hexagonal SnCuHf [#186]
functional: SCAN+rVV10
density of states within about 0.2 eV of the Fermi level: 0.350 states/eV per atom

orthorhombic PdRuLa2 [#38]
functional: HISS
density of states within about 0.2 eV of the Fermi level: 0.375 states/eV per atom
mean Fermi velocity: 4.597 10⁵ m/s

HfRh2Fe [P4/mmm]
functional: r2SCAN meta-GGA
remark: not the ground state
density of states within about 0.2 eV of the Fermi level: 0.637 states/eV per atom
mean Fermi velocity: 3.566 10⁵ m/s
spin polarisation near the Fermi level: -83.76 %
largest spin moment on one atom: 3.328 μB

KAs4O6Br [P6/mmm]
functional: HSE06 hybrid DFT
volume: 18.5 Å³ per atom
experimental value: volume 17.91 Å³/atom (diffraction)

trigonal WHf3Se5Te3 [#156]
functional: MS2
remark: doubtful: it includes the strain energy of another functional's geometry
formation energy: -0.87 eV per atom

Cs2Li3I5 [C2/m], at 2 GPa
functional: N12-SX
calculated smallest direct gap: 5.059 eV

Cd3Sn3Se2Te4 [C2/m]
functional: r2SCAN+SOC
formation energy: -0.37 eV per atom

tetragonal Al2InP2N [#119]
functional: DFT (PBEsol)
formation energy: -0.48 eV per atom

triclinic AlGaMgSe2STe [#1]
functional: PBEsol+D3
remark: doubtful
hole mass (harmonic mean over directions): 0.421 m_e

wurtzite AlSb, +0.75% biaxial strain in the (0001) plane
functional: r2SCAN meta-GGA
strain normal to the (0001) plane: -0.324 %

orthorhombic ZnGeO3 [#38], +2.4% uniaxial strain along [010]
functional: PET-OMat-S+D3(BJ) (machine-learned potential)
volume: 14.6 Å³ per atom

Y2In2S [R-3m]
functional: DFT (PBEsol)
density of states within about 0.2 eV of the Fermi level: 0.619 states/eV per atom

tetragonal Ga4P2AsSb [#115]
functional: GFN1-xTB (tight binding)
shear modulus (Hill average): 29.22 GPa
Young's modulus (Hill average): 75.91 GPa
elastic constant C11: 105.2 GPa
elastic constant C12: 35.69 GPa
elastic constant C13: 48.24 GPa
elastic constant C33: 92.09 GPa

trigonal Si3C [#164], +1% uniaxial strain along [11-20]
functional: MEAM (force field)
lowest optical phonon at the zone centre (negative if imaginary): -64.91 cm⁻¹

gamma-CuTi, -2.4% biaxial strain in the (100) plane
functional: EAM (force field)
energy relative to the unstrained cell: 1.797 meV/atom
mean in-plane stress, positive in tension: -0.759 GPa

spinel In2CdO4, +1% uniaxial strain along [001], other dimensions held
functional: HSE06 hybrid DFT
mean distance to the nearest neighbour: 2.189 Å
shortest distance from Cd to its first shell of neighbours: 2.211 Å
longest distance from Cd to its first shell of neighbours: 2.211 Å

tetragonal Al2InPAs2 [#119], -1% uniaxial strain along [110]
functional: TM
energy relative to the unstrained cell: 0.487 meV/atom
uniaxial stress, positive in tension: -0.636 GPa

tetragonal RbHI2 [#140]
functional: HISS
calculated band gap: 5.10 eV

tetragonal Ga4Co3Ti [#123]
functional: DFT-LDA
density of states within about 0.2 eV of the Fermi level: 0.501 states/eV per atom

trigonal VSeTe [#156]
functional: rVV10
net magnetic moment: 0.37 μB per atom

trigonal PbGe8Si3 [#156]
functional: SOGGA
lowest optical phonon at the zone centre (negative if imaginary): 20.39 cm⁻¹

rhombohedral BiRbKCsF6 [#146]
functional: r2SCAN meta-GGA
density: 4.481 g/cm³
mean distance to the nearest neighbour: 2.430 Å
lattice constant a: 6.744 Å
lattice constant c: 16.38 Å
mean distance from Rb to its 6 nearest neighbours: 2.901 Å
mean distance from K to its 6 nearest neighbours: 2.598 Å

tetragonal CuKCs4O2Se [#123]
functional: r2SCAN+D4
mean electron effective mass: 0.52 electron masses

monoclinic NaK3C4N4 [#6]
functional: r2SCAN meta-GGA
formation energy: -0.31 eV per atom